Ca5P8 (C2/m, #12) by r2SCAN+rVV10 -> shear modulus 43 GPa, E 103 GPa
Cr5S8 (C2/m, #12) by r²SCAN -> shear modulus 45 GPa, E 112 GPa
La2Rh5B4 (Fmmm) by r²SCAN -> shear modulus 91 GPa, E 234 GPa
Ruddlesden-Popper Fe2Sr3O6 (I4/mmm, #139) by r2SCAN+U -> shear modulus 60 GPa, E 155 GPa
CuAl2-type Sn2Fe by r²SCAN -> shear modulus 61 GPa, E 147 GPa
Fe4ZrSi2 (Pnnm, #58) by r²SCAN -> shear modulus 76 GPa, E 194 GPa
Ca3Ag3Al8 (Immm) by r²SCAN -> shear modulus 46 GPa, E 113 GPa
NaCl-type KH by r²SCAN -> shear modulus 11 GPa, E 27 GPa
AlNi4Ge3 (Cm, #8) by r²SCAN -> shear modulus 72 GPa, E 187 GPa
SnLa2Te (C2/c, #15) by r2SCAN+rVV10 -> shear modulus 29 GPa, E 74 GPa
Ba2S3 (I41md) by r²SCAN -> shear modulus 16 GPa, E 41 GPa
Ga2AgNaO4 (P-3m1, #164) by r²SCAN -> shear modulus 54 GPa, E 144 GPa
Fe5Si3 (R-3m, #166) by r²SCAN -> shear modulus 155 GPa, E 386 GPa; vs expt.: Fe5Si3 (P63/mcm): Young's modulus 225 GPa (polycrystal, 273 K, flexural resonance)
Zn2CaO3 (Imm2, #44) by r2SCAN+rVV10 -> shear modulus 20 GPa, E 56 GPa
HgAg2GeSe3S (P1, #1) by r2SCAN+rVV10 -> shear modulus 14 GPa, E 37 GPa
MgFeTi4O10 (Amm2) by r2SCAN+U -> shear modulus 72 GPa, E 191 GPa
Mn4Zr2P3 (P-62m, #189) by r²SCAN -> shear modulus 98 GPa, E 241 GPa
zinc-blende HgSe (F-43m, #216) by r2SCAN+rVV10 -> shear modulus 13 GPa, E 35 GPa; vs expt.: shear modulus 14.8 GPa (isotropic average of measured elastic constants)
ZrSnO4 (P2/c) by r²SCAN -> shear modulus 79 GPa, E 208 GPa
orthorhombic LaTiO3 (Pnma) by r²SCAN -> shear modulus 73 GPa, E 191 GPa
monoclinic AgO by r²SCAN -> shear modulus 20 GPa, E 55 GPa
lacroixite (NaAlPO4F) by r²SCAN -> shear modulus 76 GPa, E 188 GPa
Au8Rh (I4/mmm, #139) by r²SCAN -> shear modulus 18 GPa, E 51 GPa
Ti2TaSi2 (P4/mbm) by r²SCAN -> shear modulus 118 GPa, E 288 GPa
InCd2AgS4 (Cm, #8) by r2SCAN+rVV10 -> shear modulus 14 GPa, E 40 GPa
HfSr6Se8 (Fm-3m, #225) by r2SCAN+rVV10 -> shear modulus 28 GPa, E 68 GPa
NiGeTeO6 (P-31c) by r2SCAN+U -> shear modulus 82 GPa, E 211 GPa
Co2TaAl (Fm-3m) by r²SCAN -> shear modulus 121 GPa, E 305 GPa
InTi3O (Pm-3m, #221) by r²SCAN -> shear modulus 83 GPa, E 207 GPa
TaZrN3 (Pnma, #62) by r²SCAN -> shear modulus 150 GPa, E 382 GPa
RhFeCa2O6 (P21/c, #14) by r2SCAN+U -> shear modulus 81 GPa, E 209 GPa
CoCu2O4 (Fd-3m, #227) by r2SCAN+U -> shear modulus 66 GPa, E 177 GPa